Simulation summary

Q: What does r²SCAN give for orthorhombic Ti₄PtZn (Cmmm, #65)?
A: The lowest zone-center optical phonon frequency (negative if imaginary) is 62.87 cm-1.

Task: estimate the r²SCAN result for rhombohedral Ca₂PdAl₃ (R3̄m, #166).
Answer: density of states within about 0.2 eV of the Fermi energy 0.448 states/eV per atom, free-carrier plasma energy averaged over all directions 5.041 eV, bare in-plane plasma frequency ωp,ab 5.197 eV, intraband plasma frequency ωp (E ∥ c) 4.713 eV, direction-averaged ρλ 13.79 10⁻¹⁶ Ω m² and basal-plane resistivity scaling figure of merit (ρ0λ) 13.29 10⁻¹⁶ Ω m²

Q: What does PET-OMAD-S (machine-learned potential) give for orthorhombic In₃Al₂P₄N (Imm2, #44) (remark: without LO-TO splitting)?
A: The highest-frequency Γ mode without LO–TO splitting is 469 cm-1.

Q: What does r²SCAN give for monoclinic In₂GaAlSb₂AsP (Cm, #8)?
A: The average volume per atom is 27.9 Å^3/atom.

Q: What does rVV10 give for CrGa2Se4 (P-3m1) (on the lattice of CrGa2S4)?
A: The magnetization M is 0.42 μ_B/atom.

Task: estimate the HSE06 result for orthorhombic NbWRuC₃ (Amm2, #38).
Answer: average volume per atom 10.3 Å^3/atom

Q: What does v2-sregTM give for orthorhombic LaScNiCu (Amm2, #38) (remark: doubtful)?
A: The mean magnitude of the group velocity on the Fermi surface is 2.955 10⁵ m/s.

Q: What does PBEsol+DMFT give for YSc2Rh3Ni6 (C2/m)?
A: The largest screened d-shell local moment in the paramagnetic phase is 0.239 Bohr magnetons, the largest instantaneous d-shell magnetic moment is 1.169 Bohr magnetons and the m*/m_band is 1.724.

Q: What does GGA-PBEsol give for Zr3CuZn2 (P4/mmm)?
A: The density of states within about 0.2 eV of the Fermi energy is 0.846 states/eV per atom, the GH is 31.64 GPa, the isotropic Young's modulus in the Voigt–Reuss–Hill (VRH) scheme is 87.32 GPa, the second-order elastic constant C11 is 143.6 GPa, the second-order elastic constant C12 is 107.7 GPa and the second-order elastic constant C13 is 111.9 GPa.

Q: What does HSE06 give for rhombohedral Rh₂Cu₃ (R3̄m, #166) (biaxial ε∥ = +1%, (0001) plane)?
A: The computed band gap is 0.00 eV.

Q: What does HSE06 give for tetragonal Na₂MnSnS₄ (I4̄, #82) (biaxial ε∥ = +3%, (001) plane)?
A: The average volume per atom is 25.8 Å^3/atom.

Task: estimate the LDA result for monoclinic CsKAs₂O₄ (C2, #5).
Answer: ΔHf -1.58 eV atom⁻¹

Task: estimate the MACE-MPA-0 (machine-learned potential) result for cubic TaNiCo₄ (F4̄3m, #216).
Answer: GH 93.69 GPa, isotropic Young's modulus in the Voigt–Reuss–Hill (VRH) scheme 250.2 GPa, second-order elastic constant C11 370.1 GPa, second-order elastic constant C12 194.4 GPa, second-order elastic constant C44 97.81 GPa and highest zone-center phonon frequency of the computed cell 355.7 cm-1

Q: What does PBEsol+D3(BJ) give for 3C-aluminium nitride (-1.5% [111] uniaxial strain, lateral dimensions fixed)?
A: The computed min. direct gap is 4.206 eV.
Measurements on AlN (F-43m) find a smallest direct gap of 5.93 eV (film, spectroscopic ellipsometry).

Task: estimate the HSE06 result for BaTiAs2 (P63/mmc).
Answer: ΔHf -1.05 eV atom⁻¹

Q: What does PBEsol+D3 give for CaSn4 (I4/mmm)?
A: The density of states within about 0.2 eV of the Fermi energy is 0.579 states/eV per atom.